RhNiCuAl$_{2}$ (P3m1) (under 3 GPa pressure) was studied in r2SCAN, where its volume equals 14 Å³ per atom.

Within PBEsol, La6ZrNbBi10 (P-31m) is found to have a volume of 29 Å³ per atom.

NbSnO$_{4}$ (Cmmm) was studied in PBEsol, where its volume equals 12 Å³ per atom.

FeCu$_{2}$ (Fmmm) was studied in PBEsol (remark: not the ground state), where its volume equals 11 Å³ per atom.

Ag$_{2}$CdSiSe$_{4}$ (I$\bar{4}$2m) was studied in PBEsol, where its volume equals 25 Å³ per atom.

Within PBEsol, WIr$_{5}$ (Amm2) ((100)-plane biaxial strain: -2.4%) is found to have a volume of 14 Å³ per atom.

Within MACE-MPA-0 (machine-learned potential), Rb4HfSe4 (I-42m) (+0.75% biaxial strain in the (001) plane) is found to have a volume of 51 Å³ per atom.

SbNS$_{2}$Cl$_{6}$ (Immm) (under 4 GPa pressure) was studied in rev-vdW-DF2, where its volume equals 22 Å³ per atom. When SbNS2Cl6 (Immm) at ambient pressure is measured, the volume is 26.22 Å³/atom (diffraction).

Within PBEsol, TaTiNbW$_{4}$Cr (R$\bar{3}$m) (R$\bar{3}$m-ordered, unlike-pair fraction 0%) is found to have a volume of 16 Å³ per atom.

Pt5Ag (Cmmm) was studied in SevenNet-l3i5 (machine-learned potential), where its volume equals 16 Å³ per atom.

Within PET-OMat-S (machine-learned potential), PdZnIn$_{4}$ (P4/mmm) is found to have a volume of 24 Å³ per atom.

Ni$_{2}$SiO$_{4}$ spinel (under 5 GPa pressure) was studied in HSE06, where its volume equals 9 Å³ per atom. Experiment gives Ni2SiO4 (Fd-3m) at ambient pressure a volume of 9.30 Å³/atom (296 K, diffraction).

Pb3Mg2Se5 (R-3m) (+2% biaxial strain in the (11-20) plane) was studied in PBEsol, where its volume equals 26 Å³ per atom.

Within r2SCAN, ordered Cs$_{0.5}$Rb$_{0.5}$F$_{2}$ (I4$_{1}$/amd) is found to have a volume of 19 Å³ per atom.

Ba6Sr5CaMg4 (C2/m) was studied in MACE-MPA-0 (machine-learned potential), where its volume equals 48 Å³ per atom.

ZrRh$_{4}$Au$_{4}$ (I4/mmm) was studied in PET-OMat-S (machine-learned potential), where its volume equals 16 Å³ per atom.

Within HSE06, Co$_{2}$Ga$_{2}$Sn (P$\bar{3}$m1) is found to have a volume of 15 Å³ per atom.

Within HSE06, Y$_{3}$ScO$_{6}$ (R3) is found to have a volume of 14 Å³ per atom.

Within N12, Ba$_{5}$Ga$_{5}$Sn (P$\bar{6}$m2) is found to have a volume of 30 Å³ per atom.

Within MACE-MPA-0 (machine-learned potential), UAuCu$_{4}$ (F$\bar{4}$3m) is found to have a volume of 15 Å³ per atom.

Y$_{2}$Pt$_{3}$PdSn$_{2}$ (P3m1) was studied in PET-OMAD-S (machine-learned potential), where its volume equals 20 Å³ per atom.

Within r2SCAN, LaRuSbO$_{6}$ (P312) is found to have a volume of 14 Å³ per atom.

L11 PtCo (R-3m) was studied in PBEsol, where its volume equals 13 Å³ per atom. When PtCo (P4/mmm) is measured, the volume is 13.34 Å³/atom (diffraction).

Within r2SCAN, TiNbRu2Co2 (Imm2) (+2.25% biaxial strain in the (010) plane) is found to have a volume of 14 Å³ per atom.

Ag2ZnSiS4 (Pc) (at 1.5 GPa) was studied in PET-MAD-S 1.6 (machine-learned potential), where its volume equals 20 Å³ per atom.

CaAg2S2 (P-3m1) was studied in r²SCAN+rVV10, where its volume equals 20 Å³ per atom.

Within HSE06, Ca4AgPd3Zn2 (C2) is found to have a volume of 22 Å³ per atom.

Within r2SCAN, PbZnS$_{2}$ (I$\bar{4}$2d) is found to have a volume of 24 Å³ per atom.

Ag$_{4}$Sb (C2/m) was studied in MS-PBEl, where its volume equals 19 Å³ per atom.

ordered Mg$_{0.5}$Zn$_{0.5}$Se (R3m) was studied in SevenNet-0 (machine-learned potential), where its volume equals 25 Å³ per atom.

TiBi$_{2}$Sb (Cmc2$_{1}$) was studied in PBEsol, where its volume equals 24 Å³ per atom.

Within PBEsol, SrCd$_{5}$Bi$_{4}$ (P$\bar{3}$m1) is found to have a volume of 30 Å³ per atom.